Computed values

According to PBEsol, LiPd (R$\bar{3}$m) has a phonon-limited resistivity at 300 K along the best direction of 2.76 μΩ cm, a ratio of the highest to the lowest resistivity by direction of 3.71, a phonon-limited resistivity at 77 K by Ziman's formula of 0.56 μΩ cm, a rise of the phonon-limited resistivity with temperature at 300 K of 0.37 % per K, a Drude lifetime of the electrons at 300 K of 33.6 fs and a plasma energy in PBEsol of 6.31 eV. Experimentally, Na3AlF6 (P21/c) has a volume of 11.79 Å³/atom (295 K, diffraction). At the r2SCAN+rVV10 level, Na$_{3}$AlF$_{6}$ (Ia$\bar{3}$d) (non-spin-polarized) shows a volume of 13.3 Å³ per atom. At the HSE06 level, CsSnI$_{3}$ (Pmmm) shows a theoretical least direct gap of 1.97 eV. According to HSE06 with spin-orbit coupling, PbLaBiO$_{4}$ (I4mm) has a share of the conduction edge's spins on one axis in HSE06 of 50 %, a spin splitting at the conduction edge in HSE06 of 132 meV, a band gap with spin-orbit coupling in HSE06 of 1.66 eV, a spin splitting at the valence edge in HSE06 of 49 meV, an overall share of the conduction edge's spins on one axis in HSE06 of 50 % and an excess of the least direct gap over the band gap with spin-orbit coupling in HSE06 of 0.44 eV.